{"compound": "Mo1 Ta1 W4", "space_group": "Cmmm, no. 65", "method": "DFT-HSE06", "bulk modulus [GPa]": 301}
{"compound": "Br6 Na2 Sn1 Sr1", "space_group": "R3, no. 146", "method": "DFT-HSE06", "computed band gap [eV]": 4.24}
{"compound": "Bi₂Ti₄O₁₁ (bismuth tetratitanate)", "space_group": "C2/m, no. 12", "system": "+0.5% strain applied along the [010] axis", "method": "PET-OMAD-S (machine-learned potential)", "remark": "without LO-TO splitting", "top optical phonon [cm⁻¹]": 862}
{"compound": "Mg2Ni3As", "space_group": "R-3m", "method": "SevenNet-0 (machine-learned potential)", "lowest optical phonon at the zone centre (negative if imaginary) [cm⁻¹]": 91.62}
{"compound": "Al1 Cu3", "space_group": "P4/mmm, no. 123", "method": "RPA@r²SCAN", "energy of formation [eV per atom]": -0.17, "observed": "Al1 Cu3 (phase not stated): formation enthalpy -16.8 kcal/mol (298 K)"}
{"compound": "wurtzite ZnSe", "space_group": "P63mc", "system": "at 1 GPa", "method": "DFT-PBEsol", "elastic constant C33 [GPa]": 129.8, "elastic constant C44 [GPa]": 23.34, "Poisson's ratio (Hill average)": 0.322, "longitudinal speed of sound in a polycrystal [km/s]": 4.447, "transverse speed of sound in a polycrystal [km/s]": 2.277, "elastic Debye temperature [K]": 270.6, "observed": "ZnSe (F-43m) at ambient pressure: Poisson's ratio 0.28 (polycrystal, CVD), longitudinal speed of sound 4.58 km/s, transverse speed of sound 2.46 km/s; ZnSe (zincblende, F-43m) at ambient pressure: Debye temperature 271 K (calorimetric, low-temperature limit)"}
{"compound": "Au1 Cu1 In2 Te4", "space_group": "I-42m, no. 121", "method": "PET-OMAD-S+D3(BJ) (machine-learned potential)", "elastic constant C44 [GPa]": 18.82, "Poisson's ratio (Hill average)": 0.386, "longitudinal speed of sound in a polycrystal [km/s]": 3.262, "transverse speed of sound in a polycrystal [km/s]": 1.405, "elastic Debye temperature [K]": 151.9}
{"compound": "In2 Rh1", "space_group": "I4/mcm, no. 140", "method": "DFT (LDA)", "density of states within about 0.4 eV of the Fermi level [states/eV per atom]": 0.507}
{"compound": "Ge2 In1 La1", "space_group": "P-3m1, no. 164", "method": "MACE-MPA-0 (machine-learned potential)", "elastic constant C44 [GPa]": 18.95, "highest zone-centre vibration of the computed cell [cm⁻¹]": 174.1, "Poisson's ratio (Hill average)": 0.351, "longitudinal speed of sound in a polycrystal [km/s]": 3.586, "transverse speed of sound in a polycrystal [km/s]": 1.716, "elastic Debye temperature [K]": 195.2}
{"compound": "Cs1 K1 O1", "space_group": "R3m, no. 160", "method": "DFT-PBEsol", "lattice constant a [Å]": 4.105, "density [g/cm³]": 3.426, "mean distance to the nearest neighbour [Å]": 2.687}
{"compound": "V5 Zn1", "space_group": "Cmmm, no. 65", "method": "PET-OMAD-S (machine-learned potential)", "lowest optical phonon at the zone centre (negative if imaginary) [cm⁻¹]": 115.9}
{"compound": "Al1 Cu1", "space_group": "P6/mmm, no. 191", "system": "+2.4% strain applied along the [1-100] axis", "method": "SevenNet-0 (machine-learned potential)", "energy relative to the unstrained cell [meV/atom]": 2.589, "uniaxial stress, positive in tension [GPa]": 2.217}
{"compound": "alpha-cristobalite SiO2", "space_group": "P41212", "system": "-1% biaxial strain in the (110) plane", "method": "DD-r²SCANH", "computed band gap [eV]": 10.52, "observed": "unstrained SiO2 (phase not stated): band gap 9.0 eV (indirect)"}
{"compound": "Na2 Rb2 S1 Te1", "space_group": "P4mm, no. 99", "method": "PET-OMat-S (machine-learned potential)", "elastic constant C44 [GPa]": 9.12, "Poisson's ratio (Hill average)": 0.271, "longitudinal speed of sound in a polycrystal [km/s]": 3.142, "transverse speed of sound in a polycrystal [km/s]": 1.762, "elastic Debye temperature [K]": 181.1}
{"compound": "Ga2 Rh1 V5", "space_group": "P-4m2, no. 115", "method": "DFT-r2SCAN", "density of states within about 0.2 eV of the Fermi level [states/eV per atom]": 0.535}
{"compound": "antifluorite magnesium methanide", "method": "DFT-r2SCAN", "volume [Å³ per atom]": 13.3}
{"compound": "Ge1 In2 Mg1 N4", "space_group": "I-42m, no. 121", "method": "DFT-HSE06", "density [g/cm³]": 5.877, "mean distance to the nearest neighbour [Å]": 1.972, "lattice constant a [Å]": 4.831, "lattice constant c [Å]": 9.264, "mean distance from the Ge site to its 4 nearest neighbours [Å]": 1.875}
{"compound": "Pb1 Rh2 Si1 Y2", "space_group": "Imma, no. 74", "method": "DFT-PBEsol", "density of states within about 0.4 eV of the Fermi level [states/eV per atom]": 0.704, "shear modulus (Hill average) [GPa]": 43.46, "Young's modulus (Hill average) [GPa]": 112.8, "highest zone-centre vibration of the computed cell [cm⁻¹]": 313.7, "energy of mixing from YRhSi and YRhPb in the P4/nmm structure [meV/atom]": 58.99, "Poisson's ratio (Hill average)": 0.298}
{"compound": "SrTa₂O₆ (strontium metatantalate)", "space_group": "C2/m, no. 12", "system": "+1.2% shear, axes [100] and [010]", "method": "DFT-HSE06", "computed smallest direct gap [eV]": 5.832, "energy relative to the unstrained cell [meV/atom]": 0.324, "shear stress [GPa]": 0.589, "observed": "unstrained SrTa2O6 (orthorhombic, Pnma): band gap 4.4 eV"}
{"compound": "ordered Mg₀.₆Zn₀.₄Te", "space_group": "I-4m2, no. 119", "system": "+1.5% strain applied along the [001] axis", "method": "PET-OMAD-S (machine-learned potential)", "volume [Å³ per atom]": 31.2}
{"compound": "Hg1 S4 Se4 Zn7", "space_group": "P3m1, no. 156", "method": "PET-OMat-S (machine-learned potential)", "elastic constant C44 [GPa]": 24.73, "Poisson's ratio (Hill average)": 0.296, "longitudinal speed of sound in a polycrystal [km/s]": 4.359, "transverse speed of sound in a polycrystal [km/s]": 2.348, "elastic Debye temperature [K]": 275.7}
{"compound": "SrAu2Zn", "space_group": "R-3m", "method": "vdW-DF-cx", "density of states within about 0.2 eV of the Fermi level [states/eV per atom]": 0.378, "mean Fermi velocity [10⁵ m/s]": 8.298}
{"compound": "Al1 B1 P2", "space_group": "P-4m2, no. 115", "system": "(001) plane strained biaxially by -0.5%", "method": "DFT-r2SCAN", "remark": "without LO-TO splitting", "top optical phonon [cm⁻¹]": 678}
{"compound": "ZrAuCuZn", "space_group": "F-43m", "method": "PET-OMat-S (machine-learned potential)", "remark": "without LO-TO splitting", "top optical phonon [cm⁻¹]": 182}
{"compound": "Mg₃BN₃ (magnesium boronitride)", "space_group": "P4/mmm, no. 123", "system": "at 8 gigapascals", "method": "DFT-HSE06", "volume [Å³ per atom]": 10.0, "observed": "Mg3BN3 (P63/mmc) at ambient pressure: volume 12.46 Å³/atom (diffraction)"}
{"compound": "La1 P1 Rh1", "space_group": "I4₁md, no. 109", "system": "-0.8% strain applied along the [110] axis", "method": "HISS+SOC", "volume [Å³ per atom]": 20.2}
{"compound": "Al1 Pt3", "space_group": "P-6m2, no. 187", "system": "same cell size and shape as Au₃Al", "method": "WC", "remark": "doubtful", "mean Fermi velocity [10⁵ m/s]": 5.472}
{"compound": "Pb1 Pt1 S3 Se1", "space_group": "C2/m, no. 12", "method": "DFT-r2SCAN", "energy of formation [eV per atom]": -0.31}
{"compound": "Br3 Cl1 K1 O1 V1", "space_group": "P1, no. 1", "system": "+1.5% (001) biaxial strain, out-of-plane dimension fixed", "method": "DFT-r2SCAN", "remark": "doubtful", "mean electronic relative permittivity": 3.864, "long-wavelength refractive index (mean over directions)": 1.966}
{"compound": "Cu2 In1", "space_group": "Cmcm, no. 63", "system": "at 4 gigapascals", "method": "DFT-r2SCAN", "lattice constant a [Å]": 8.665, "lattice constant b [Å]": 4.632, "lattice constant c [Å]": 4.305, "density [g/cm³]": 9.301, "mean distance to the nearest neighbour [Å]": 2.564, "shortest distance from In to its first shell of neighbours [Å]": 2.664}
{"compound": "Cs1 Fr3 H4 Pt2", "space_group": "Amm2, no. 38", "method": "DFT-r2SCAN", "highest zone-centre vibration of the computed cell [cm⁻¹]": 1984, "energy of mixing from Fr2PtH2 and Cs2PtH2 in the I4/mmm structure [meV/atom]": 0.604}
{"compound": "TeO2", "space_group": "Fdd2", "system": "-1% uniaxial strain along [010]", "method": "SOGGA", "remark": "doubtful: it relaxed to a cell whose proportions differ from the given one's by over 8%", "energy relative to the unstrained cell [meV/atom]": 0.536, "uniaxial stress, positive in tension [GPa]": -1.048}